PET-OMat-S (machine-learned potential) gives HfZrSe4 in #119 a volume of 27.1 Å³/atom.
PET-MAD-S 1.6 (machine-learned potential) gives α-germanium monotelluride a volume of 27.8 Å³/atom. In experiments on GeTe (Fm-3m), the volume is 26.81 Å³/atom (diffraction).
MACE-MPA-0 (machine-learned potential) gives elemental silver (ε = +3% along [110], all other strain components zero) an energy relative to the unstrained cell of 5.622 meV/atom and a uniaxial stress, positive in tension of 3.114 GPa.
LDA predicts that demicheleite-(Cl) (bismuth sulfide chloride) in #62 (under biaxial strain of +1.5% in the (001) plane) has an energy relative to the unstrained cell of 1.851 meV/atom and a mean in-plane stress, positive in tension of 0.816 GPa.
PBE predicts that HfNbO4 in P4/mmm has an energy of formation of -2.82 eV/atom.
LDA predicts that NaKNb2O6 in #146 (remark: doubtful) has a hole mass (harmonic mean over directions) of 1.941 m_e.
PBEsol predicts that B8 barium monoxide (-2.4% [1-100] uniaxial strain) has a volume of 19.7 Å³/atom.
PBEsol predicts that hafnium orthosilicate in #44 (at the lattice parameters of GeSiO4) has a theoretical band gap of 4.43 eV. Measurements on unstrained HfSiO4 (amorphous) find a band gap of 6.0 eV.
PET-OMat-S+D3(BJ) (machine-learned potential) gives ZrSn3S8 in #166 (remark: without LO-TO splitting) a top optical phonon of 323 cm-1.
PBEsol gives CaF2 in Fm-3m (+2.25% shear strain between [001] and [110]) a theoretical band gap of 7.24 eV. Measurements on unstrained CaF2 (Fm-3m) find a band gap of 12.0 eV (approximate value).
LDA gives Al3NP2 in #156 (under biaxial strain of -1.5% in the (0001) plane) a volume of 16.2 Å³/atom.
MACE-MPA-0 (machine-learned potential) gives marcasite-type OsAs2 ((010) plane strained biaxially by +1.5%, remaining dimensions unchanged) an energy relative to the unstrained cell of 10.36 meV/atom and a mean in-plane stress, positive in tension of 6.224 GPa.
WC gives MoWO6 in #99 (under biaxial strain of +0.75% in the (001) plane) a theoretical smallest direct gap of 0.170 eV.
r2SCAN predicts that Fe6PtAu in #123 has a net moment of 2.19 μB/atom.
PET-OMat-S (machine-learned potential) predicts that Ni6GaBi in Pmm2 (remark: without LO-TO splitting) has a top optical phonon of 255 cm-1.
RPBE gives rock-salt ZrN in Fm-3m (-1.5% biaxial strain in the (001) plane) (remark: without LO-TO splitting) a top optical phonon of 505 cm-1.
LDA predicts that La2ZnHfO6 in Fm-3m has a mean electron mass of 0.67 m_e.
PBE gives PtNiGeSi in #4 (-0.75% [100] uniaxial strain) a volume of 14.4 Å³/atom.
SevenNet-0 (machine-learned potential) gives InGa5As3Sb3 in #8 (shear strain of +2.25% between the [100] and [010] directions) an energy relative to the unstrained cell of 0.739 meV/atom and a shear stress of 0.379 GPa.
PET-OMat-S (machine-learned potential) gives MgY2C2 in #187 a shear modulus (Hill average) of 23.23 GPa, a Young's modulus (Hill average) of 63.96 GPa, an elastic constant C11 of 125.7 GPa, an elastic constant C12 of 81.20 GPa, an elastic constant C13 of 31.44 GPa and an elastic constant C33 of 245.0 GPa.
PBE+U predicts that Mg2CrNO6 in #63 has a largest spin moment on one atom of 2.910 μB.
PBEsol predicts that Ga3AlO6 in #8 (shear strain of +4.5% between the [100] and [010] directions) has a hole mass (harmonic mean over directions) of 2.961 m_e, an energy relative to the unstrained cell of 6.031 meV/atom and a shear stress of 4.191 GPa.
LAK predicts that SrSbP in #129 ((001) plane strained biaxially by +2.4%, remaining dimensions unchanged) (remark: doubtful: the k-mesh, or the interpolation on it, may be too coarse) has a density of states within about 0.2 eV of the Fermi level of 0.116 states/eV per atom.
rev-vdW-DF2 gives FeBN2 in P-6m2 (remark: doubtful) a lattice constant c of 6.191 Å.